[rVV10] C₂₈H₁₆N₂ [C2/c] (remark: doubtful: the cell isn't fully relaxed): volume = 10 Å³/atom; vs expt.: volume = 10.38 Å³/atom (190 K, diffraction)
[rev-vdW-DF2] CClN [Imm2]: volume = 21 Å³/atom; vs expt.: CClN (Pmmn): volume = 21.63 Å³/atom (diffraction)
[DFT (r2SCAN)] BiAu₂LaS₄ [P2/m]: energy of formation = -0.7 eV/atom
[TASK] KHF2 [P63/mmc]: computed band gap = 10.7 eV
[r2SCAN+rVV10] CrTa₂Te₆ [C2/m]: energy of formation = -0.4 eV/atom
[DFT (PBEsol)] Ga₂AlTi₆N₃ [C2/m] (remark: without LO-TO splitting): top optical phonon = 630 cm-1
[DFT (PBEsol)] CdNiF₆ [R-3], -2% uniaxial strain parallel to [0001] (remark: doubtful): mean electron mass = 3.54 m_e
[r2SCAN+D3(BJ)] C6H8N10O10 [P-1], +1% biaxial strain in the (001) plane, other dimensions held: mean electron mass = 4.41 m_e
[HSEsol] ZnAl₅Y₄ [Amm2], +1% uniaxial strain parallel to [100]: density of states within about 0.2 eV of the Fermi level = 0.610 states/eV per atom, energy relative to the unstrained cell = 0.861 meV/atom, uniaxial stress, positive in tension = 1.349 GPa
[r2SCAN+D3(BJ)] ordered GaTe₀.₅Se₀.₅ [P-6m2], ordered P-6m2 structure with 33% unlike-atom pairs: volume = 27 Å³/atom
[MACE-MPA-0 (machine-learned potential)] GaCuMn₄C₂ [P-6m2]: bulk modulus = 126 GPa
[rSCAN] t-ZrO₂, under +2.25% shear between [100] and [001]: mean electron mass = 0.83 m_e
[DFT (r2SCAN)] AuV [P4/mmm], -3% uniaxial strain parallel to [001]: volume = 15 Å³/atom
[DFT (PBEsol)] SnCrCu₂Se₄ [I-42m]: density of states within about 0.2 eV of the Fermi level = 0.474 states/eV per atom, spin polarisation near the Fermi level = 40.71 %, largest spin moment on one atom = 2.871 μB
[DFT (PBEsol)] MnB4 [Pnnm], +0.75% uniaxial strain along [100]: net moment = 0.1 μB/atom
[hybrid DFT (HSE06)] Zr₃GeN [Cmcm]: energy of formation = -1.3 eV/atom
[hybrid DFT (HSE06)] pyrite-type SiO₂: computed band gap = 6.6 eV; vs expt.: SiO2 (quartz, P3121): band gap = 9.0 eV (approximate)
[DFT (PBEsol)] Ru₆FeW [P4/mmm], under +2.25% shear between [001] and [110] (remark: not the ground state): net moment = 0.0 μB/atom
[DFT (r2SCAN)] TaCdNO₂ [P4mm]: hole mass (harmonic mean over directions) = 1.205 m_e
[DFT (r2SCAN)] SnGeSi₇C₃ [Cm], under biaxial strain of -3% in the (001) plane: volume = 15 Å³/atom
[r2SCAN+SOC] Ti2FeCo [P4/mmm]: net moment = 0.2 μB/atom
[GLLB-SC] Zn4S2SeTe [P3m1], +2% uniaxial strain along [0001]: computed smallest direct gap = 0.636 eV
[r2SCAN+rVV10] hcp Rb [P63/mmc]: density of states within about 0.2 eV of the Fermi level = 0.831 states/eV per atom, mean Fermi velocity = 7.519 10⁵ m/s, energy relative to the bcc structure = 6.00 meV/atom
[WC] Ni₃Mo [Pmmn]: computed band gap = 0.0 eV
[WC] FeCu₃Se₂S₂ [Cmm2] (remark: doubtful: it includes the strain energy of another functional's geometry): energy of formation = -0.2 eV/atom
[PBE0-1/3] Sn₂Ca₄S₃O₅ [Pm], under biaxial strain of +0.5% in the (001) plane: computed smallest direct gap = 3.189 eV
[SCAN] W₃Se₂Te₄ [P3m1], +0.8% uniaxial strain parallel to [1-100]: computed band gap = 0.3 eV
[rev-vdW-DF2] Cu₃Fe₂Ge [P6₃/mmc]: net moment = 0.8 μB/atom
[DFT (PBEsol)] Co₆Pt₅Mn [Cmmm]: volume = 13 Å³/atom
[DFT (r2SCAN)] In₂Ni₅Co [I4/mmm]: volume = 13 Å³/atom
[DFT (r2SCAN)] Cu2NiSn3 [Cmmm]: density of states within about 0.2 eV of the Fermi level = 0.403 states/eV per atom, shear modulus (Hill average) = 35.45 GPa, Young's modulus (Hill average) = 94.76 GPa, Poisson's ratio (Hill average) = 0.337, longitudinal speed of sound in a polycrystal = 4.185 km/s, transverse speed of sound in a polycrystal = 2.077 km/s
[HSE06+D3] HgI [I4/mmm], under 1 GPa pressure: computed band gap = 2.1 eV; vs expt.: HgI (I4/mmm): band gap = 2.37 eV (at 300 K, by optical absorption, on a single crystal)